First-principles data

HfAu2 (I4/mmm)
functional: MS2
cell volume per atom: 17.8 Å^3/atom

Si2ON2 (Cmc21)
functional: revTPSS
cell volume per atom: 12.0 Å^3/atom
experimental value: volume = 11.82 Å³/atom (diffraction)

Ba2ZnSi2O7 (C2/c)
functional: r2SCAN+D3
cell volume per atom: 14.7 Å^3/atom
experimental value: volume = 14.81 Å³/atom (293 K, diffraction)

InI (Cmcm)
functional: PET-MAD (a learned potential that was trained on r2SCAN), at its own relaxed structure and not DFT's
cell volume per atom: 37.2 Å^3/atom
experimental value: volume = 37.20 Å³/atom (diffraction)

CoPS3 (C2/m)
functional: revTPSS
remark: it relaxed far from the starting structure
cell volume per atom: 22.5 Å^3/atom

Co2Al5 (P63/mmc)
functional: rev-vdW-DF2
cell volume per atom: 13.7 Å^3/atom
experimental value: volume = 13.67 Å³/atom (diffraction)

Bi2WO6 (Pca21)
functional: PBE0
cell volume per atom: 14.1 Å^3/atom
experimental value: volume = 13.53 Å³/atom (296 K, diffraction)

Na2Ta4O11 (R-3c)
functional: B3LYP
cell volume per atom: 12.3 Å^3/atom
experimental value: volume = 11.92 Å³/atom (293 K, diffraction)

alpha-Ta5Si3
functional: BEEF-vdW
cell volume per atom: 16.0 Å^3/atom
experimental value: volume = 15.44 Å³/atom (diffraction)

KZn4(BO3)3 (P2/c)
functional: r2SCAN+rVV10
cell volume per atom: 12.3 Å^3/atom
experimental value: volume = 12.70 Å³/atom (diffraction)

gamma′-Ni3Al
functional: revPBE
cell volume per atom: 11.6 Å^3/atom

NiCr2O4 (Fd-3m)
functional: HSE06+D3
remark: D3 may have made this false
cell volume per atom: 10.2 Å^3/atom
experimental value: volume = 10.24 Å³/atom (302 K, diffraction)